With MACE-MPA-0 (machine-learned potential), we obtain for TiNb2Mo3 (space group Cmm2) (+1.2% biaxial strain in the (100) plane) a cell volume per atom of 17.0 Å³ per atom.

Calculations on V3Al (space group No. 123) with r2SCAN-L yield a cell volume per atom of 13.8 Å³ per atom.

With r2SCAN+rVV10, we obtain for Nb5Ni (space group No. 65) (under 10 GPa pressure) a cell volume per atom of 15.8 Å³ per atom. When Nb5Ni (Fd-3m) at ambient pressure is measured, the volume is 16.44 Å³/atom (diffraction).

Calculations on cubic Mg2Si (ε_biax = +1% in the (111) plane) with AM05 yield a cell volume per atom of 21.5 Å³ per atom. Measurements on unstrained Mg2Si (Fm-3m) find a volume of 21.34 Å³/atom (diffraction).

Calculations on InSnSb (space group No. 186) (uniaxial strain ε = +2.4% along [0001]) with PBEsol yield a cell volume per atom of 29.1 Å³ per atom.

Calculations on SrCaSn (space group No. 216) with PBEsol yield a cell volume per atom of 38.0 Å³ per atom. As measured, SrCaSn (Pnma) has a volume of 35.12 Å³/atom (diffraction).

Calculations on Au2AgZn (space group P4/mmm) (at 16 GPa) with r2SCAN+SOC yield a cell volume per atom of 14.9 Å³ per atom.

Calculations on Ag2SeI4 (space group No. 87) with optB88-vdW yield a cell volume per atom of 35.7 Å³ per atom.

With r2SCAN, we obtain for ZrInSeS (space group R3m) a cell volume per atom of 24.7 Å³ per atom.

Calculations on Ti6InBi (space group No. 200) with r2SCAN yield a cell volume per atom of 18.3 Å³ per atom.

With r2SCAN, we obtain for MgSiO3 (space group No. 12) (ε_biax = +0.8% in the (001) plane) a cell volume per atom of 10.1 Å³ per atom. In the lab, unstrained MgSiO3 (Pbca) shows a volume of 10.42 Å³/atom (diffraction).

With HSE06, we obtain for Ba2Au (space group No. 164) a cell volume per atom of 51.7 Å³ per atom.

With PBEsol, we obtain for Sb2AlAs3 (space group P-3m1) a cell volume per atom of 22.0 Å³ per atom.

With r2SCAN, we obtain for HgAs2S4 (space group C2/m) a cell volume per atom of 23.6 Å³ per atom.

With rSCAN, we obtain for CsRbLi4AsP (space group No. 25) a cell volume per atom of 25.3 Å³ per atom.

With HSE12s, we obtain for Sn2Ge3C (space group No. 8) a cell volume per atom of 21.9 Å³ per atom.